GGA-PBEsol predicts that a P(O) center (6-fold site) in Ti2SrBaO6 (I4mm, tetragonal) (substituted fraction x = 1/24) has an a-axis lattice constant of 5.554 Å, a cell length c of 8.299 Å, a mean distance between the dopant and the closest atom of 2.294 Å and a relative variation of the volume per atom of 4.202 %. PBE+D3(BJ) gives MoTe2 (P21/m, monoclinic) an a-axis lattice constant of 6.335 Å, a lattice parameter b of 3.473 Å, a cell length c of 13.24 Å, a ρ_calc of 8.021 g/cm3, a ⟨d_NN⟩ of 2.729 Å and a β angle of the conventional unit cell of 93.72 °. Measurements on it find a = 6.327, b = 3.475 Å (1T' monoclinic, XRD, on the paper's own axes) and a density of 7.67 g/cm³ (β, monoclinic). GGA-PBE gives Hf4C3 (Fmmm, orthorhombic) an a-axis lattice constant of 6.545 Å, a lattice parameter b of 6.543 Å, a cell length c of 9.316 Å, a ρ_calc of 12.49 g/cm3, a ⟨d_NN⟩ of 2.276 Å and an avg. distance from C to its 6 NNs of 2.308 Å. r²SCAN predicts that LuSH (P4/nmm, tetragonal) has an a-axis lattice constant of 3.636 Å and a cell length c of 6.505 Å. r²SCAN predicts that a Hf(Nb) center (site 1 of 2) in Nb2TiN3 (Cmcm, orthorhombic) (12.5% Hf doping) has an a-axis lattice constant of 2.976 Å, a lattice parameter b of 15.44 Å, a cell length c of 5.416 Å, a mean dopant–neighbour distance over the 6 closest atoms of 2.215 Å and a relative variation of the volume per atom of 0.806 %. LDA predicts that an O(N) center (site 1 of 4) in ordered Ga0.25Al0.75N (P3m1, trigonal) (substituted fraction x = 1/16) has an a-axis lattice constant of 3.115 Å, a cell length c of 10.06 Å, a mean dopant–neighbour distance over the 4 closest atoms of 1.944 Å and a relative variation of the volume per atom of 1.018 %. r²SCAN predicts that S substituting for I (next to 6 Na) in KNa3I4 (Pm-3m) (1 in 16) has an a-axis lattice constant of 6.612 Å, a mean dopant–neighbour distance over the 6 closest atoms of 3.069 Å and a relative variation of the volume per atom of -1.315 %. GGA-PBEsol gives a Ga(Si) center (10-fold site) in Ta5Si3 (Fmmm, orthorhombic) (substituted fraction x = 1/12) an a-axis lattice constant of 9.211 Å, a lattice parameter b of 9.219 Å, a cell length c of 11.82 Å, a mean dopant–neighbour distance over the 10 closest atoms of 2.779 Å and a relative variation of the volume per atom of 0.427 %. GGA-PBEsol gives a Fe(Mo) center in γ-MoC (12.5% Fe doping) an a-axis lattice constant of 2.871 Å, a cell length c of 2.776 Å, a mean dopant–neighbour distance over the 6 closest atoms of 2.135 Å and a relative variation of the volume per atom of -2.655 %. rVV10 gives GeS2 (Ibam, orthorhombic) (biaxially strained by -2.4% in the (001) plane) an a-axis lattice constant of 5.658 Å, a lattice parameter b of 8.782 Å and a cell length c of 5.961 Å. GGA-PBEsol predicts that a Sb(Zn) center (site 1 of 3) in ordered ZnSe0.8Te0.2 (I-4m2, tetragonal) (10% Sb doping) has an a-axis lattice constant of 4.087 Å, a cell length c of 29.28 Å, a mean dopant–neighbour distance over the 4 closest atoms of 2.897 Å and a relative variation of the volume per atom of 4.173 %. GGA-PBEsol predicts that Sr3BaHF7 (Amm2) has an a-axis lattice constant of 4.142 Å, a lattice parameter b of 8.292 Å, a cell length c of 11.76 Å, a ρ_calc of 4.393 g/cm3, a ⟨d_NN⟩ of 2.509 Å and an avg. distance from Sr to its 8 NNs of 2.517 Å. rev-vdW-DF2 gives 2H-MoSe2 (biaxially strained by +3.6% in the (0001) plane) an a-axis lattice constant of 3.396 Å and a cell length c of 12.85 Å. Measurements on unstrained MoSe2 (P63/mmc) find a = 3.292, c = 12.936 Å (X-ray diffraction). GGA-PBEsol gives a W(Nb) center in ordered Ta0.5Nb0.5Al3 (Cmmm, orthorhombic) (in-plane biaxial strain of -0.75%, (010)-oriented ({001} in the tetragonal setting), 1 of 4 sites doped) an a-axis lattice constant of 5.370 Å, a lattice parameter b of 8.514 Å, a cell length c of 5.370 Å, a mean dopant–neighbour distance over the 12 closest atoms of 2.789 Å and a relative variation of the volume per atom of -0.529 %. GGA-PBE predicts that an Al(Hg) center (site 2 of 2) in ordered Zn0.5Hg0.5S (Cm, monoclinic) (substituted fraction x = 1/9) has an a-axis lattice constant of 6.975 Å, a lattice parameter b of 12.09 Å, a cell length c of 6.618 Å, a mean dopant–neighbour distance over the 4 closest atoms of 2.340 Å and a relative variation of the volume per atom of -0.264 %. r²SCAN gives SnHfO4 (P21/c, monoclinic) an a-axis lattice constant of 5.777 Å, a lattice parameter b of 4.790 Å, a cell length c of 5.763 Å, a ρ_calc of 8.128 g/cm3, a ⟨d_NN⟩ of 2.064 Å and a β angle of the conventional unit cell of 112.2 °. GGA-PBE predicts that Pb3S2Se (C2/m, monoclinic) has an a-axis lattice constant of 14.23 Å, a lattice parameter b of 4.291 Å, a cell length c of 12.18 Å, a ρ_calc of 7.550 g/cm3, a ⟨d_NN⟩ of 3.012 Å and a β angle of the conventional unit cell of 115.3 °. PBE+D3(BJ) gives GaAlIn2SSe3 (P3m1, trigonal) an a-axis lattice constant of 3.832 Å, a cell length c of 16.30 Å, a ρ_calc of 4.769 g/cm3, a ⟨d_NN⟩ of 2.531 Å, an avg. distance from Ga to its 4 NNs of 2.525 Å and an avg. distance from Al to its 4 NNs of 2.458 Å. GGA-PBEsol gives In substituting for Cd in ZnCdGe2P4 (I-4) (1 in 4) an a-axis lattice constant of 5.591 Å, a cell length c of 10.84 Å, a mean dopant–neighbour distance over the 4 closest atoms of 2.540 Å and a relative variation of the volume per atom of 1.091 %. PBE+D3(BJ) gives ZnSiSb2 (R3m, rhombohedral) an a-axis lattice constant of 4.282 Å and a cell length c of 20.73 Å. r2SCAN+D3(BJ) predicts that BiSeI (Pnma, orthorhombic) has an a-axis lattice constant of 8.811 Å, a lattice parameter b of 4.231 Å and a cell length c of 10.69 Å. As measured, it has a = 8.707, b = 4.22, c = 10.584 Å (on the paper's own axes). GGA-PBEsol predicts that alpha-quartz SiO2 (P3221, trigonal) has an a-axis lattice constant of 4.951 Å, a cell length c of 5.452 Å, a ρ_calc of 2.586 g/cm3, a ⟨d_NN⟩ of 1.630 Å and a minimum interatomic distance of 1.630 Å. Experimentally, it has a = 4.91, c = 5.4 Å (α-quartz) and a density of 2.65 g/cm³ (α-quartz (low quartz)). GGA-PBE predicts that a (10-10) film of InP (about 10 Å thick) has an a-axis lattice constant of 3.884 Å, a lattice parameter b of 6.616 Å, a ⟨d_NN⟩ of 2.753 Å and an out-of-plane distance between the outermost atoms of 9.061 Å. GGA-PBEsol gives a N(O) center (site 2 of 3) in Ti3NbO8 (Cmmm, orthorhombic) (12.5% N doping) an a-axis lattice constant of 6.551 Å, a lattice parameter b of 6.609 Å, a cell length c of 5.970 Å, a mean dopant–neighbour distance over the 3 closest atoms of 1.930 Å and a relative variation of the volume per atom of 0.587 %.